Simulation summary

## orthorhombic ordered Mg0.9375Zn0.0625S [Cmm2, no. 35]
DFT-r2SCAN results
bulk modulus K: 61 GPa

## orthorhombic YTa3O9 [Pmc21, no. 26]
DFT-r2SCAN results
bulk modulus K: 130 GPa

## orthorhombic GaRhSe3 [Pnma, no. 62]
DFT-r2SCAN results
bulk modulus K: 37 GPa

## tetragonal NaCaMgCo2Ge2 [P4/nmm, no. 129]
r2SCAN+rVV10 results
bulk modulus K: 28 GPa

## tetragonal Hf2TaSi2 [P4/mbm, no. 127]
DFT-r2SCAN results
bulk modulus K: 175 GPa

## Ba4RuO6 [I4/mmm]
DFT-r2SCAN results
bulk modulus K: 100 GPa

## alpha-tin monoselenide
r2SCAN+rVV10 results
bulk modulus K: 30 GPa
experiment: bulk modulus 39.8 GPa (GeS-type orthorhombic (Phase I), powder, 300 K, EOS fit to synchrotron XRD P-V data)

## orthorhombic ScTi2O5 [Cmcm, no. 63]
DFT-r2SCAN results
bulk modulus K: 179 GPa

## tetragonal Na2CaMn2GeV2O12 [I41/acd, no. 142]
DFT-r2SCAN results
bulk modulus K: 106 GPa

## WSi [P213]
DFT-r2SCAN results
bulk modulus K: 249 GPa

## tetragonal ScTiTaOs4Al [P4/mmm, no. 123]
DFT-r2SCAN results
bulk modulus K: 253 GPa

## trigonal SrLu2Hf4S12 [P-31m, no. 162]
DFT-r2SCAN results
bulk modulus K: 30 GPa

## monoclinic ZnIn3V4O16 [P2/m, no. 10]
r2SCAN+U results
bulk modulus K: 79 GPa

## tetragonal VGeSi [P4/nmm, no. 129]
DFT-r2SCAN results
bulk modulus K: 138 GPa

## monoclinic Al6ON5Cl [Cc, no. 9]
r2SCAN+rVV10 results
bulk modulus K: 103 GPa

## rhombohedral Ba4Cu3O6(O2) [R3m, no. 160]
r2SCAN+U results
bulk modulus K: 103 GPa

## LaBi6SbS12 [P21/m]
r2SCAN+rVV10 results
bulk modulus K: 39 GPa

## tetragonal gadolinium arsenate [I41/a, no. 88]
DFT-r2SCAN results
bulk modulus K: 155 GPa

## SnSi23O48 [Cmmm]
DFT-r2SCAN results
bulk modulus K: 303 GPa

## tetragonal thallium indium diselenide
DFT-r2SCAN results
bulk modulus K: 28 GPa

## rhombohedral Li2GaAlO4 [R-3m, no. 166]
DFT-r2SCAN results
bulk modulus K: 148 GPa

## trigonal Co3IrPt4 [P-3m1, no. 164]
DFT-r2SCAN results
bulk modulus K: 245 GPa

## orthorhombic LiFeGeO4 [Pnma, no. 62]
r2SCAN+U results
bulk modulus K: 118 GPa

## tetragonal MgZrN2 [I41/amd, no. 141]
DFT-PBEsol results
bulk modulus K: 197 GPa

## GdBi31O16Se32 [P4mm]
r2SCAN+rVV10 results
bulk modulus K: 65 GPa

## tetragonal ThCoGa [P4/nmm, no. 129]
DFT-r2SCAN results
bulk modulus K: 78 GPa

## AgTi2O5 [Cmcm]
DFT-r2SCAN results
bulk modulus K: 175 GPa

## orthorhombic cesium graphite [Fddd, no. 70]
DFT-r2SCAN results
bulk modulus K: 104 GPa

## cubic Hf2Ti6C3N4 [P4332, no. 212]
DFT-r2SCAN results
bulk modulus K: 229 GPa

## SD-Li2PO2N
DFT-r2SCAN results
bulk modulus K: 95 GPa

## orthorhombic Ge2Sb [Cmcm, no. 63]
DFT-r2SCAN results
bulk modulus K: 25 GPa

## orthorhombic FeNi3 [Pmmn, no. 59]
DFT-r2SCAN results
bulk modulus K: 210 GPa